Calculated properties

Compound & Space group & Case & lab value & Method & Remark & Result \\
\hline
BaSrAu3Pb4As & Pmm2 & - & - & r2SCAN meta-GGA & - & atomic volume 29 Å^3/atom \\
C6H17BiN2O5 & P-1 & - & - & HSE06+D3 & - & calculated min. direct gap 2.784 eV; hole effective mass m_h* harmonically averaged over directions 6.771 m_0 \\
CrPSiO & Pmc21 & spins parallel & - & GGA-PBEsol & - & atomic volume 15 Å^3/atom \\
Mn5Ni & Amm2 & [010] axis strained uniaxially by +3% & - & SevenNet-0 (machine-learned potential) & - & strain energy E_s 4.407 meV per atom; stress along the uniaxial loading direction (positive for tension) 3.865 GPa \\
trirutile-type magnesium tantalate & - & [110] axis strained uniaxially by -3% & unstrained MgTa2O6 (P42/mnm): volume 11.38 Å³/atom (diffraction) & GGA-PBEsol & - & atomic volume 11 Å^3/atom \\
SrAg2SnS4 & I222 & -2.4% uniaxial strain along [010], other dimensions held & - & TPSS & - & calculated bandgap energy 0.3 eV \\
Ga2AlB2As5 & P1 & - & - & DFT-LDA & - & hole effective mass m_h* harmonically averaged over directions 0.183 m_0 \\
Ta5Nb & P-3m1 & - & - & WC & - & electronic DOS in a window of about ±0.2 eV centered on the Fermi energy 1.303 states/eV per atom \\
Ge3Sn2SeTe4 & Cm & - & - & r2SCAN meta-GGA & - & Ge-site bond length averaged over the 6 nearest neighbours 3.047 Å \\
Nb3Au & Pm-3n & - & volume 17.66 Å³/atom (diffraction) & GGA-PBEsol & - & atomic volume 17 Å^3/atom \\
La2Pt8NiPd & P63/mmc & - & - & GGA-PBEsol & - & bulk modulus 195 GPa \\
Hg4CdS3Se2 & R3m & cell parameters taken from Pb4CdS3Se2 & - & r2SCAN meta-GGA & - & calculated bandgap energy 0.1 eV \\
BaSrMgS2I2 & Cmmm & - & - & PET-OMat-S (machine-learned potential) & - & enthalpy of formation -1.8 eV/atom \\
AlNbRu2Co2 & Imm2 & - & - & PET-OMat-S (machine-learned potential) & - & enthalpy of formation -0.1 eV/atom \\
CsCoBr3 & P63/mmc & - & - & GGA-PBEsol & - & atomic volume 29 Å^3/atom \\
SnPb3Se2Te2 & Cmmm & - & - & MACE-MPA-0 (machine-learned potential) & - & atomic volume 32 Å^3/atom \\
Ti2CoPt2CuAl2 & P-4m2 & - & - & GGA-PBEsol & not the ground state & electronic DOS in a window of about ±0.2 eV centered on the Fermi energy 0.550 states/eV per atom; spin polarization P close to the Fermi level -14.54 %; largest local magnetic moment (spin contribution) 1.377 Bohr magnetons \\
antifluorite dimagnesium carbide & - & - & - & PBEsol+D3(BJ) & - & atomic volume 13 Å^3/atom \\
MgGa2SSe3 & P1 & - & - & TASK & - & electron effective mass m* 0.35 m_0 \\
C4H4Br2 & P-1 & - & - & HSE06+D3 & - & calculated min. direct gap 3.981 eV; hole effective mass m_h* harmonically averaged over directions 2.953 m_0 \\
FeSn4 & P4/mcc & - & - & HSE03 & - & bulk modulus 67 GPa \\
Mn2Rh3Ge & P-3m1 & - & - & rVV10 & - & enthalpy of formation -0.3 eV/atom \\
In5GaN4Sb2 & Pmm2 & - & - & PET-MAD-S 1.6 (machine-learned potential) & - & enthalpy of formation -0.1 eV/atom \\
W2CoAl3 & R-3m & - & - & SevenNet-l3i5 (machine-learned potential) & - & lowest zone-centre optic mode frequency (negative when imaginary) 87.89 1/cm \\